Computed values

We ran r2SCAN+rVV10 on ScAl4Bi4 [Pm] and found that its volume is 25.5 Å³ per atom. When Cu₂VS₂ [#12] is calculated with r2SCAN+rVV10, the volume is 14.6 Å³ per atom. When Cu5InTe4 [P4/mmm] is calculated with r2SCAN+rVV10, the volume is 25.1 Å³ per atom. When ZrSeF₂ [#139] is calculated with r2SCAN+rVV10, the volume is 16.9 Å³ per atom. We ran r²SCAN on YbMg₁₁Ni₄O₁₆ [#139] and found that its volume is 9.6 Å³ per atom. We ran r²SCAN on PtGaAlO₅ [#9] and found that its volume is 10.0 Å³ per atom. When Zn₂Ga₂O₅ [#20] is calculated with r²SCAN, the volume is 10.6 Å³ per atom. When BaTiP2 [Cmme] is calculated with r²SCAN, the volume is 25.9 Å³ per atom. When ErH₂(BH₄) [#139] is calculated with r2SCAN+rVV10, the volume is 8.8 Å³ per atom. As measured, VTe2 (C2/m) has a volume of 24.47 Å³/atom (diffraction). When VTe₂ [#205] is calculated with r2SCAN+rVV10, the volume is 25.7 Å³ per atom. When AlHfF₇ [#2] is calculated with r2SCAN+rVV10, the volume is 11.3 Å³ per atom. We ran r²SCAN on MgGa₂TiO₆ [#146] and found that its volume is 9.9 Å³ per atom. We ran r²SCAN on K₂Nb₃SbO₁₁ [#15] and found that its volume is 12.5 Å³ per atom. When WMoCr₂C₄ [#166] is calculated with r²SCAN, the volume is 9.4 Å³ per atom. When ZrMn₂FeIr₄Ga₂ [#123] is calculated with r²SCAN, the volume is 14.4 Å³ per atom. In the lab, TiTe (P63/mmc) shows a volume of 20.34 Å³/atom (diffraction). We ran r2SCAN+rVV10 on TiTe [P63/mmc] and found that its volume is 22.7 Å³ per atom. When Ti2CrGa5 [P4/mmm] is calculated with GGA-PBEsol, the volume is 14.3 Å³ per atom. When TiPtCu₂ [#119] is calculated with r²SCAN, the volume is 13.5 Å³ per atom. When LaCrO3 (R-3c) is measured, the volume is 11.79 Å³/atom (diffraction). We ran r2SCAN+U on LaCrO3 [R-3c] and found that its volume is 11.8 Å³ per atom. We ran r²SCAN on Ta₂OsSi [#82] (non-spin-polarized) and found that its volume is 15.7 Å³ per atom. When Ba3RhSe5 [P63/mcm] is calculated with r²SCAN, the volume is 28.2 Å³ per atom. We ran r2SCAN+rVV10 on TiCoNi2Sb4 [P2/m] and found that its volume is 18.2 Å³ per atom. When Mn₂GeTaSe₆ [#12] is calculated with r2SCAN+rVV10, the volume is 22.9 Å³ per atom. We ran r2SCAN+rVV10 on HfTiSbSe₆ [#10] and found that its volume is 25.0 Å³ per atom. When MgSc2WTe6 [P1] is calculated with r2SCAN+rVV10, the volume is 28.0 Å³ per atom. When Li₂₅MnO₁₃ [#12] is calculated with HSE, the volume is 8.4 Å³ per atom. When ZrAs₂O₅ [#2] is calculated with r2SCAN+rVV10, the volume is 14.1 Å³ per atom. We ran r2SCAN+U+rVV10 on CoTa₂O₇ [#11] and found that its volume is 11.2 Å³ per atom. We ran r²SCAN on PdO₂ [#60] (non-spin-polarized) and found that its volume is 10.4 Å³ per atom. We ran r²SCAN on InMo3N5 [C2/m] and found that its volume is 15.2 Å³ per atom. We ran r2SCAN+rVV10 on Sn₂TaO₆ [#15] and found that its volume is 12.4 Å³ per atom. When BaSrTiF6 [C2/m] is calculated with r2SCAN+U, the volume is 15.6 Å³ per atom.